Computed values

crystal; space group; case; theory; remark; result; experiment
ZrS2; R-3m; pressurized to 2 GPa; PBEsol on HSE06 bands + spin-orbit coupling; -; "electron mobility (directional average, 300 K) 77.48 cm²/Vs; μe in the basal plane at room temperature 84.49 cm²/Vs; μe,∥c (300 K) 63.46 cm²/Vs; p-type carrier mobility at room temperature (orientational average) 33.98 cm²/Vs; hole mobility within the (001) plane at room temperature 14.79 cm²/Vs; μh along c at room temperature 72.36 cm²/Vs"; ZrS2 (C6 (CdI2 type), P-3m1): electron mobility 4.3 cm²/(V s) (single crystal, 1.1e+18 carriers per cm³, in the basal plane, 298 K, Hall mobility, n-type)
SiP; R3m; -; PBEsol on HSE06 bands + spin-orbit coupling; -; "electron mobility (directional average, 300 K) 407.8 cm²/Vs; μe in the basal plane at room temperature 511.5 cm²/Vs; μe,∥c (300 K) 200.5 cm²/Vs; p-type carrier mobility at room temperature (orientational average) 248.8 cm²/Vs; hole mobility within the (001) plane at room temperature 93.99 cm²/Vs; μh along c at room temperature 558.4 cm²/Vs"; -
cubic GaN; -; biaxially strained by -1.6% in the (001) plane; PBEsol on HSE06 bands + spin-orbit coupling; -; "electron mobility (directional average, 300 K) 2033 cm²/Vs; average electron mobility in the strained plane at room temperature 2044 cm²/Vs; cross-plane electron mobility (normal to the strained plane, 300 K) 2009 cm²/Vs; p-type carrier mobility at room temperature (orientational average) 139.6 cm²/Vs; mean μp within the strained plane at room temperature 150.4 cm²/Vs; μh,⊥ (⊥ to strained plane, T = 300 K) 117.9 cm²/Vs"; "GaN (zincblende, F-43m): hole mobility 40 cm²/(V s) (8e+16 carriers per cm³, p-type, highest measured); unstrained GaN (β, F-43m): electron mobility 760 cm²/(V s) (300 K, Hall mobility, relatively pure samples)"
MgCaTe2; P4/mmm; -; PBEsol on HSE06 bands + spin-orbit coupling; doubtful; "electron mobility (directional average, 300 K) 136.2 cm²/Vs; μe in the basal plane at room temperature 126.2 cm²/Vs; μe,∥c (300 K) 156.3 cm²/Vs"; -
CuPt-type In0.5Al0.5P; -; -1% uniaxial deformation along [0001]; PBEsol on HSE06 bands + spin-orbit coupling; -; "electron mobility (directional average, 300 K) 307.8 cm²/Vs; μn (∥ stress, 300 K) 327.1 cm²/Vs; average electron mobility perpendicular to the stress at room temperature 298.1 cm²/Vs; p-type carrier mobility at room temperature (orientational average) 167.5 cm²/Vs; mean transverse hole mobility μh (⊥ loading axis, T = 300 K) 219.4 cm²/Vs"; In0.5Al0.5P (alloy, F-43m): electron mobility 400 cm²/(V s) (1e+17 carriers per cm³, 300 K, n-type, Se-doped)
ordered Ga0.25Al0.75N; Amm2; -1% uniaxial deformation along [100]; PBEsol on HSE06 bands + spin-orbit coupling; -; "electron mobility (directional average, 300 K) 626.4 cm²/Vs; μn (∥ stress, 300 K) 561.8 cm²/Vs; average electron mobility perpendicular to the stress at room temperature 658.7 cm²/Vs; p-type carrier mobility at room temperature (orientational average) 79.64 cm²/Vs; hole mobility along the stress direction at room temperature 183.9 cm²/Vs; mean transverse hole mobility μh (⊥ loading axis, T = 300 K) 27.48 cm²/Vs"; Ga0.25Al0.75N (alloy, P63mc): electron mobility 26 cm²/(V s) (film, doped, 5.6e+18 carriers per cm³, 295 K, Hall mobility, Hall effect)
AlSc2N3; P-3m1; biaxially strained by -0.5% in the (0001) plane; PBEsol on HSE06 bands + spin-orbit coupling; -; "electron mobility (directional average, 300 K) 699.0 cm²/Vs; average electron mobility in the strained plane at room temperature 707.9 cm²/Vs; cross-plane electron mobility (normal to the strained plane, 300 K) 681.1 cm²/Vs; p-type carrier mobility at room temperature (orientational average) 452.5 cm²/Vs; mean μp within the strained plane at room temperature 296.4 cm²/Vs; μh,⊥ (⊥ to strained plane, T = 300 K) 764.7 cm²/Vs"; -
B2PSb; R3m; +4.5% biaxial strain in the (11-20) plane; PBEsol on HSE06 bands + spin-orbit coupling; -; "electron mobility (directional average, 300 K) 546.6 cm²/Vs; average electron mobility in the strained plane at room temperature 601.4 cm²/Vs; cross-plane electron mobility (normal to the strained plane, 300 K) 437.1 cm²/Vs"; -
2H-AuAlO2; P63/mmc; -; PBEsol on HSE06 bands + spin-orbit coupling; -; "electron mobility (directional average, 300 K) 129.0 cm²/Vs; μe in the basal plane at room temperature 81.11 cm²/Vs; μe,∥c (300 K) 224.7 cm²/Vs"; -
Ca3Se2Te; P-3m1; -; PBEsol on HSE06 bands + spin-orbit coupling; -; "electron mobility (directional average, 300 K) 73.46 cm²/Vs; μe in the basal plane at room temperature 73.83 cm²/Vs; μe,∥c (300 K) 72.73 cm²/Vs; p-type carrier mobility at room temperature (orientational average) 39.11 cm²/Vs; hole mobility within the (001) plane at room temperature 52.13 cm²/Vs; μh along c at room temperature 13.07 cm²/Vs"; -
ScLiC; F-43m; +1% uniaxial deformation along [111]; PBEsol on HSE06 bands + spin-orbit coupling; -; "electron mobility (directional average, 300 K) 259.2 cm²/Vs; μn (∥ stress, 300 K) 262.4 cm²/Vs; average electron mobility perpendicular to the stress at room temperature 257.6 cm²/Vs; p-type carrier mobility at room temperature (orientational average) 58.72 cm²/Vs; hole mobility along the stress direction at room temperature 27.98 cm²/Vs; mean transverse hole mobility μh (⊥ loading axis, T = 300 K) 74.08 cm²/Vs"; -
Al2BP3; I-4m2; +6.75% shear strain between [110] and [001]; PBEsol on HSE06 bands + spin-orbit coupling; doubtful; electron mobility (directional average, 300 K) 454.1 cm²/Vs; -
PbO; Imm2; -; PBEsol on HSE06 bands + spin-orbit coupling; -; "electron mobility (directional average, 300 K) 73.16 cm²/Vs; average electron mobility in the strained plane at room temperature 80.85 cm²/Vs; cross-plane electron mobility (normal to the strained plane, 300 K) 57.76 cm²/Vs"; PbO (tetragonal, P4/nmm): electron mobility 100 cm²/(V s) (Hall mobility)
ordered Si0.5Ge0.5; P-4m2; +1% uniaxial deformation along [100]; PBEsol on HSE06 bands + spin-orbit coupling; doubtful; "electron mobility (directional average, 300 K) 1154 cm²/Vs; μn (∥ stress, 300 K) 1814 cm²/Vs; average electron mobility perpendicular to the stress at room temperature 824.0 cm²/Vs; p-type carrier mobility at room temperature (orientational average) 1828 cm²/Vs; hole mobility along the stress direction at room temperature 732.5 cm²/Vs; mean transverse hole mobility μh (⊥ loading axis, T = 300 K) 2376 cm²/Vs"; -
YTeH; P-6m2; -2.4% uniaxial deformation along [0001]; PBEsol on HSE06 bands + spin-orbit coupling; -; "electron mobility (directional average, 300 K) 640.9 cm²/Vs; μn (∥ stress, 300 K) 277.7 cm²/Vs; average electron mobility perpendicular to the stress at room temperature 822.4 cm²/Vs; p-type carrier mobility at room temperature (orientational average) 734.8 cm²/Vs; hole mobility along the stress direction at room temperature 248.6 cm²/Vs; mean transverse hole mobility μh (⊥ loading axis, T = 300 K) 977.9 cm²/Vs"; -
B2NP; I-42d; -2.4% biaxial strain in the (001) plane; PBEsol on HSE06 bands + spin-orbit coupling; -; "electron mobility (directional average, 300 K) 983.2 cm²/Vs; cross-plane electron mobility (normal to the strained plane, 300 K) 1410 cm²/Vs; p-type carrier mobility at room temperature (orientational average) 286.6 cm²/Vs; mean μp within the strained plane at room temperature 258.6 cm²/Vs"; -
zinc-blende MgSe; -; biaxially strained by +2.4% in the (111) plane; PBEsol on HSE06 bands + spin-orbit coupling; -; "electron mobility (directional average, 300 K) 300.4 cm²/Vs; average electron mobility in the strained plane at room temperature 307.5 cm²/Vs; cross-plane electron mobility (normal to the strained plane, 300 K) 286.2 cm²/Vs; p-type carrier mobility at room temperature (orientational average) 26.27 cm²/Vs; mean μp within the strained plane at room temperature 13.35 cm²/Vs; μh,⊥ (⊥ to strained plane, T = 300 K) 52.09 cm²/Vs"; -
GaSc2YN4; Cmmm; biaxially strained by -1.6% in the (001) plane; PBEsol on HSE06 bands + spin-orbit coupling; -; "electron mobility (directional average, 300 K) 535.0 cm²/Vs; average electron mobility in the strained plane at room temperature 463.7 cm²/Vs; cross-plane electron mobility (normal to the strained plane, 300 K) 677.6 cm²/Vs; p-type carrier mobility at room temperature (orientational average) 283.3 cm²/Vs; mean μp within the strained plane at room temperature 332.0 cm²/Vs; μh,⊥ (⊥ to strained plane, T = 300 K) 186.1 cm²/Vs"; -
Mg3NSb; Pm-3m; at 10 GPa; PBEsol on HSE06 bands + spin-orbit coupling; -; "electron mobility (directional average, 300 K) 430.8 cm²/Vs; p-type carrier mobility at room temperature (orientational average) 355.9 cm²/Vs"; -
Ga2InP3; I-4m2; biaxially strained by -3% in the (001) plane; PBEsol on HSE06 bands + spin-orbit coupling; -; "electron mobility (directional average, 300 K) 280.3 cm²/Vs; average electron mobility in the strained plane at room temperature 222.7 cm²/Vs; cross-plane electron mobility (normal to the strained plane, 300 K) 395.6 cm²/Vs; p-type carrier mobility at room temperature (orientational average) 384.6 cm²/Vs; mean μp within the strained plane at room temperature 393.8 cm²/Vs; μh,⊥ (⊥ to strained plane, T = 300 K) 366.3 cm²/Vs"; -
TiPtSi; F-43m; at 3 GPa; PBEsol on HSE06 bands + spin-orbit coupling; -; "electron mobility (directional average, 300 K) 265.3 cm²/Vs; p-type carrier mobility at room temperature (orientational average) 66.49 cm²/Vs"; -
zinc-blende ZnS; -; biaxially strained by +1% in the (110) plane; PBEsol on HSE06 bands + spin-orbit coupling; -; "electron mobility (directional average, 300 K) 420.8 cm²/Vs; average electron mobility in the strained plane at room temperature 427.1 cm²/Vs; cross-plane electron mobility (normal to the strained plane, 300 K) 408.2 cm²/Vs; p-type carrier mobility at room temperature (orientational average) 56.15 cm²/Vs; mean μp within the strained plane at room temperature 32.75 cm²/Vs; μh,⊥ (⊥ to strained plane, T = 300 K) 102.9 cm²/Vs"; "unstrained ZnS (zincblende, F-43m): electron mobility 0.014 m²/(V s), or 140 cm²/(V s) (293 K); unstrained ZnS (β, zincblende, F-43m): hole mobility 10 cm²/(V s)"
CuPt-ordered Ga0.5Al0.5As; -; biaxially strained by +0.75% in the (0001) plane; PBEsol on HSE06 bands + spin-orbit coupling; -; "electron mobility (directional average, 300 K) 3883 cm²/Vs; average electron mobility in the strained plane at room temperature 4350 cm²/Vs; cross-plane electron mobility (normal to the strained plane, 300 K) 2948 cm²/Vs; p-type carrier mobility at room temperature (orientational average) 286.4 cm²/Vs; mean μp within the strained plane at room temperature 171.0 cm²/Vs; μh,⊥ (⊥ to strained plane, T = 300 K) 517.3 cm²/Vs"; -
zinc-blende CdTe; F-43m; +0.75% shear strain between [110] and [001]; PBEsol on HSE06 bands + spin-orbit coupling; -; "electron mobility (directional average, 300 K) 1215 cm²/Vs; p-type carrier mobility at room temperature (orientational average) 92.07 cm²/Vs"; "unstrained CdTe (F-43m): electron mobility 1000 cm²/(V s) (298 K); unstrained CdTe (zinc blende, F-43m): hole mobility 100 cm²/(V s) (approximate)"